Computed values

| formula | space group | measured | method | result |
|---|---|---|---|---|
| skutterudite EuRu₄Sb₁₂ | - | Curie temperature 3.3 K (for Eu, roughly, of the Eu moments), Curie-Weiss temperature 6.1 K (filled skutterudite, polycrystal) | r2SCAN+U | Curie temperature 14 K; mean field temperature 16 K; Curie Weiss temperature 16 K; magnon bandwidth 1.7 meV |
| V₃Cr₃As₂ | R32, rhombohedral | - | r2SCAN | Curie temperature 110 K; spin wave stiffness 1250 meV Å²; exchange stiffness 5.0 pJ/m |
| Ca₂Fe₂O₇ | Fd3̄m, cubic | - | r2SCAN | Curie temperature 54 K; mean field temperature 129 K; Curie Weiss temperature 129 K; magnon bandwidth 42 meV |
| Co₂Pt₂O₇ | Fd3̄m, cubic | - | r2SCAN | Curie temperature 188 K; spin wave stiffness 273 meV Å²; exchange stiffness 3.8 pJ/m |
| SrYIrO6 | P-31c | - | r2SCAN | Curie temperature 125 K; spin wave stiffness 159 meV Å²; exchange stiffness 0.94 pJ/m |
| RbMg₄Mn₆O₁₅ | Im3̄m, cubic | - | r2SCAN | Curie temperature 350 K; mean field temperature 604 K; Curie Weiss temperature 604 K |
| Ti₂Te₃ | R3̄, rhombohedral | - | r2SCAN | Curie temperature 87 K; mean field temperature 134 K; Curie Weiss temperature 123 K |
| Sr₃Fe₂RhO₉ | P4/mmm, tetragonal | - | r2SCAN | Curie temperature 403 K; spin wave stiffness 100 meV Å²; exchange stiffness 2.2 pJ/m |
| EuRh2Ge2 | I4/mmm | Curie-Weiss temperature 13 K | r2SCAN+U | Curie temperature 6.7 K; mean field temperature 9.0 K; Curie Weiss temperature 9.0 K; magnon bandwidth 1.5 meV |
| RbBa₂Os₃O₁₂ | R3̄m, rhombohedral | - | r2SCAN | Curie temperature 43 K; magnon bandwidth 192 meV |
| Ta₄FePt | P4/mcc, tetragonal | - | r2SCAN | Curie temperature 202 K |
| NaBa3Os2O9 | P63/mmc | - | r2SCAN | Curie temperature 33 K; mean field temperature 59 K; Curie Weiss temperature 59 K; spin wave stiffness 94 meV Å²; exchange stiffness 0.52 pJ/m |
| Ti₂Fe₂Zn | Immm, orthorhombic | - | r2SCAN | Curie temperature 373 K |
| MoPd₁₂Ga₃ | P4/mmm, tetragonal | - | r2SCAN | Curie temperature 54 K |
| V6FePt | Amm2 | - | r2SCAN | Curie temperature 340 K; Curie Weiss temperature -266 K |
| Na₂Ni₂TiS₄ | C2/m, monoclinic | - | r2SCAN | Curie temperature 202 K; Curie Weiss temperature 256 K; spin wave stiffness 356 meV Å²; exchange stiffness 1.6 pJ/m |